DFT results

Formula; Space group; System; Method; Remark; Result; measured
Al4AsP3; P-43m; -; RPBE; -; mean electron effective mass 0.31 m_e; -
Co2NiSi6; P-3m1; neutral Si-on-Co antisite, 36-atom cell; PBEsol; -; "mean outward shift of the defect site's first shell of neighbours 0.132 Å; largest shift of a host atom 0.154 Å"; -
NaMoO2; R-3m; (11-20) surface plane, 4.2 Å thin film; RPBE; doubtful: it includes the strain energy of another functional's geometry; surface energy 0.96 J/m2; -
TiSi; -; (001) slab, ~10 Å thick; PBE; -; density of states within about 0.2 eV of the Fermi level 0.872 states/eV per atom; -
LiMg4B3N6; Im-3m; -; LDA; doubtful: it includes the strain energy of another functional's geometry; formation energy -0.95 eV/atom; -
β-SnF2; -; (001) surface plane, 8.2 Å thin film; HSE06@PBE; doubtful: the cells may differ in a second way, such as a distortion that only some of them made, so their differences needn't come from the stated change; electron affinity 1.87 eV; -
InGaS2; R3m; ultrathin sheet, N = 2 layers; HSE06@PBE; doubtful; electron affinity 4.53 eV; -
InGaAlAs3; P3m1; (11-20) surface, 8.2 Å film; PBEsol; -; surface energy 0.63 J/m2; -
niggliite (PtSn); -; (10-10) surface plane, 3.6 Å thin film; PBEsol; -; work function 4.51 eV; -
W2S3Te; Pmn21; -; PBE+D3(BJ); without LO-TO splitting; highest zone-center phonon frequency 412 cm-1; -
BiSbI6; R-3; -; AM05; doubtful: it includes the strain energy of another functional's geometry; formation energy -0.72 eV/atom; -
NbReSi; P-62m; (10-10) surface plane, 11.8 Å thin film; PBEsol; -; surface energy 2.87 J/m2; -
GaAs; -; neutral As on the Ga site (AsGa), supercell of 32 atoms, under gallium-rich conditions; PET-OMat-S (machine-learned potential); -; formation energy 2.54 eV; -
HfTiO4; P21; -; WC; doubtful: it includes the strain energy of another functional's geometry; formation energy -3.30 eV/atom; HfTiO4 (orthorhombic alpha-PbO2 type, disordered, Pbcn): formation enthalpy -2034 kJ/mol (powder, 298 K, oxide-melt solution calorimetry with tabulated oxide enthalpies)
Sc3YAl2N6; Cm; C substituting for N (site 6 of 6), 8.33% C; PBEsol; -; "net spin moment of the cell 0.998 μB; largest spin moment on one atom 0.297 μB"; -
LiIn2; P-3m1; (0001) surface plane, 14.4 Å thin film; PET-OMat-S (machine-learned potential); -; surface energy 0.63 J/m2; -